With r2SCAN+U, we obtain for Fe5O6 (space group Cmc2_1, #36) a computed least direct gap of 1.69 eV.
Calculations on Cr2O3F (space group Pmn21) with HSE yield a computed least direct gap of 0.81 eV.
With HSE, we obtain for Bi3PdGe2Sb3O18 (space group P312, #149) a computed least direct gap of 2.49 eV.
Calculations on Tl2InGaTe4 (space group P4/nbm) with HSE yield a computed least direct gap of 1.00 eV. As measured, Tl2InGaTe4 (alloy, I4/mcm) has a band gap of 0.88 eV (photocurrent spectrum).
Calculations on GaAlTe2 (space group P63mc) with HSE yield a computed least direct gap of 1.92 eV and a computed band gap with spin-orbit coupling of 1.22 eV.
Calculations on Ba3Nb6Si4O26 (space group P31m, #157) with HSE yield a computed least direct gap of 4.35 eV.
Calculations on Hf(CN2)2 (space group Pn-3m, #224) with HSE yield a computed least direct gap of 4.10 eV.
Calculations on Sn5PoTe4 (space group I4mm, #107) with HSE yield a computed least direct gap of 0.46 eV.
With HSE, we obtain for LaAlN2 (space group Pbca, #61) a computed least direct gap of 3.17 eV, a computed band gap with spin-orbit coupling of 3.05 eV, a density of 5.69 g/cm³ and an energy above competing phases of 192 meV/atom.
Calculations on Sc2Ti3Ni4CuSn4Sb (space group Imm2, #44) with HSE yield a computed least direct gap of 0.56 eV.
Calculations on NiP4F12 (space group I-43m, #217) with HSE yield a computed least direct gap of 6.39 eV.
Calculations on Ga4SiO8 (space group C2/m, #12) with r²SCAN yield a computed least direct gap of 3.43 eV.
Calculations on wurtzite AlSb with HSE yield a computed least direct gap of 1.59 eV, a density of 4.21 g/cm³ and an energy above competing phases of 7 meV/atom. As measured, AlSb (F-43m) has a density of 4.26 g/cm³ (300 K). As measured, AlSb (sphalerite, F-43m) has a smallest direct gap of 2.38 eV.
Calculations on LiCaCuSiS4 (space group I-4, #82) with r²SCAN yield a computed least direct gap of 1.95 eV.
Calculations on MgZr4N6 (space group C2/c, #15) with r²SCAN yield a computed least direct gap of 1.54 eV.
With r2SCANh, we obtain for GaS (space group R-3m, #166) a computed least direct gap of 2.78 eV, a density of 3.73 g/cm³ and an energy above competing phases of 5 meV/atom. When GaS (3-layer polytype, R-3m) is measured, the band gap is 2.55 eV (film, room-temperature photoluminescence). When GaS (P63/mmc) is measured, the density is 3.86 g/cm³ (298 K).
Calculations on SrAc2H4S2 (space group I4/mmm, #139) with HSE yield a computed least direct gap of 2.86 eV.
Calculations on TiGeO4 (space group P2_1/c, #14) with HSE yield a computed least direct gap of 3.22 eV and a computed band gap with spin-orbit coupling of 3.22 eV.
Calculations on TlSc3Te5 (space group C2/m, #12) with HSE yield a computed least direct gap of 1.23 eV, a computed band gap with spin-orbit coupling of 0.83 eV, a density of 5.49 g/cm³ and an energy above competing phases of 2 meV/atom.
With HSE, we obtain for CsGaAlTaO6 (space group I4_1/a, #88) a computed least direct gap of 5.18 eV, a density of 4.28 g/cm³ and an energy above competing phases of 58 meV/atom.
With HSE, we obtain for SiS2 (space group Fdd2) a computed least direct gap of 4.25 eV.
Calculations on Ag2PdO3 (space group Imma, #74) with HSE yield a computed least direct gap of 0.92 eV.
With HSE, we obtain for Mg2SeS (space group Pna2_1, #33) a computed least direct gap of 4.03 eV and a computed band gap with spin-orbit coupling of 3.96 eV.
Calculations on Al2WO6 (space group P-31m, #162) with r²SCAN yield a computed least direct gap of 3.26 eV.